| Formula | Symmetry | System | observed | Functional | Remark | Result |
|---|---|---|---|---|---|---|
| orthorhombic CdPb₅Se₃Te₃ | Pmm2, no. 25 | - | - | HSE | - | calculated widest gap near the Fermi level 0.852 eV; calculated gap between filled and empty levels 0.852 eV |
| G-phase Al₁₂Mn | - | - | - | OFR2 | - | density of states within about 0.4 eV of the Fermi level 0.307 states/eV per atom |
| tetragonal hafnium germanate | I4₁/amd, no. 141 | - | HfGeO4 (I41/a): volume 10.34 Å³/atom (diffraction) | revTPSS | - | volume 11.6 Å³/atom |
| TaV2N | C2/m | (001) surface, 11.2 Å film | - | HSE | doubtful | net moment 0.22 μB/atom |
| monoclinic CuPdSr₃ | P2₁/m, no. 11 | - | - | r²SCAN | - | energy of formation -0.26 eV/atom |
| MoW3O12 | Cm | - | - | r2SCAN+rVV10 | - | energy of formation -2.22 eV/atom |
| monoclinic Al₄SnInNi₈Y₂ | C2/m, no. 12 | - | - | PET-OMat-S (machine-learned potential) | - | energy of formation -0.41 eV/atom |
| Ni2CuAl | Pmmm | - | - | r²SCAN | - | volume 11.3 Å³/atom |
| orthorhombic W₂Co₄Si₃Ge | Amm2, no. 38 | - | - | GGA-PBEsol | - | bulk modulus 233 GPa |
| Sc4HfPd5 | P4/mmm | (110) surface, 9.2 Å film | - | r²SCAN | doubtful | density of states within about 0.2 eV of the Fermi level 0.681 states/eV per atom |
| orthorhombic Ga₄Fe₆Si₅Ge₃ | Amm2, no. 38 | - | - | SevenNet-0 (machine-learned potential) | - | shear modulus (Hill average) 34.60 GPa; Young's modulus (Hill average) 95.45 GPa; highest zone-centre vibration of the computed cell 393.9 cm⁻¹; energy of mixing from Fe3Ga2Si4 and Fe3Ga2Ge4 in the Cmcm structure 1.687 meV/atom; Poisson's ratio (Hill average) 0.380; longitudinal speed of sound in a polycrystal 5.108 km/s |
| tetragonal InNi₈ | I4/mmm, no. 139 | - | - | PET-OMat-S (machine-learned potential) | - | shear modulus (Hill average) 70.42 GPa; Young's modulus (Hill average) 186.6 GPa; elastic constant C11 290.2 GPa; elastic constant C12 95.71 GPa; elastic constant C13 148.1 GPa; elastic constant C33 237.6 GPa |
| monoclinic WTaS₃Se | Cm, no. 8 | freestanding sheet, number of layers: 2 | - | r2SCAN+D3(BJ) | - | calculated band gap 0.00 eV |
| Ti2CSb | R-3m | (11-20) surface, 8.0 Å film | - | rev-vdW-DF2 | doubtful: it includes the strain energy of another functional's geometry | surface energy 1.83 J/m2 |
| Hf4Ti3C3N4 | R3m | - | - | PET-OMat-S (machine-learned potential) | - | energy of formation -1.44 eV/atom |
| monoclinic Sn₇Co₂La₃ | P2/m, no. 10 | neutral Sn antisite on the Co site, 24-atom cell, chemical potentials of the pure elements | - | r²SCAN | - | defect formation energy 1.69 eV |